{"compound": "PtAu", "space_group": "R-3m", "method": "r²SCAN+rVV10", "theoretical energy band gap [eV]": 0.0, "experimental value": "Au0.5Pt0.5 (alloy): band gap = 0 eV (metallic, no gap)"}
{"compound": "Ba3ZnO4", "space_group": "P21/m", "method": "r²SCAN", "theoretical energy band gap [eV]": 3.2}
{"compound": "Nb6 O29 Sr14", "space_group": "P1, no. 1", "method": "HSE06", "theoretical energy band gap [eV]": 4.5}
{"compound": "BaGe2", "space_group": "Pnma", "method": "HSE06", "theoretical energy band gap [eV]": 0.9, "experimental value": "band gap = 1.0 eV (orthorhombic)"}
{"compound": "Ag2 Ca3 Sn3", "space_group": "Cmcm, no. 63", "method": "r²SCAN", "theoretical energy band gap [eV]": 0.0}
{"compound": "As1 Bi3 Te6", "space_group": "R3m, no. 160", "method": "r²SCAN", "theoretical energy band gap [eV]": 0.6}
{"compound": "GdNbO4", "space_group": "C2/c", "method": "HSE06", "theoretical energy band gap [eV]": 5.2, "experimental value": "band gap = 4.93 eV (monoclinic fergusonite, powder, UV-vis diffuse reflectance)"}
{"compound": "Hg1 K1 S3 Sb1", "space_group": "C2/c, no. 15", "method": "HSE06", "theoretical energy band gap [eV]": 2.7}
{"compound": "Li7 O6 Ta1", "space_group": "R3, no. 146", "method": "r²SCANh", "theoretical energy band gap [eV]": 5.9}
{"compound": "Cd1 Cu2 Ge1 S1 Se3", "space_group": "Cm, no. 8", "method": "HSE06", "theoretical energy band gap [eV]": 1.1}
{"compound": "FeB-type HfSi", "space_group": "Pnma", "method": "r²SCAN", "theoretical energy band gap [eV]": 0.0}
{"compound": "Au3 O19 Ta7", "space_group": "P6_3/m, no. 176", "method": "HSE06", "theoretical energy band gap [eV]": 2.2}
{"compound": "Mg1 O4 Sc2", "space_group": "Fd-3m, no. 227", "method": "HSE06", "theoretical energy band gap [eV]": 5.7}
{"compound": "Ti2V2Ni", "space_group": "I4/mmm", "method": "r²SCAN", "theoretical energy band gap [eV]": 0.0}
{"compound": "bridgmanite (magnesium metasilicate)", "method": "HSE06", "theoretical energy band gap [eV]": 8.0, "experimental value": "MgSiO3 (enstatite, Pbca): band gap = 8.8 eV (300 K, normal-incidence specular reflectance)"}
{"compound": "TaNbO5", "space_group": "Pnma", "method": "HSE06", "theoretical energy band gap [eV]": 4.0}
{"compound": "Cd7 Rb3", "space_group": "Cmmm, no. 65", "method": "r²SCAN", "theoretical energy band gap [eV]": 0.0}
{"compound": "Mg2Sn3O8", "space_group": "P63mc", "method": "r²SCAN", "theoretical energy band gap [eV]": 2.9}
{"compound": "Pb3CdSe4", "space_group": "Cmmm", "method": "HSE06", "remark": "without spin-orbit coupling", "theoretical energy band gap [eV]": 0.4}
{"compound": "Mg2BiN", "space_group": "R-3m", "method": "r²SCANh", "theoretical energy band gap [eV]": 0.0}
{"compound": "O8 Ti1 W2", "space_group": "C2/m, no. 12", "method": "HSE06", "theoretical energy band gap [eV]": 3.9}
{"compound": "Cs1 P1 Sr1", "space_group": "P4/nmm, no. 129", "method": "an optimally tuned hybrid with spin-orbit coupling", "theoretical energy band gap [eV]": 2.3}
{"compound": "Al1 Mg1 O4 Sc1", "space_group": "R3m, no. 160", "method": "HSE06", "theoretical energy band gap [eV]": 6.1}
{"compound": "Pt2 Se3", "space_group": "C2/m, no. 12", "method": "HSE06", "theoretical energy band gap [eV]": 0.0}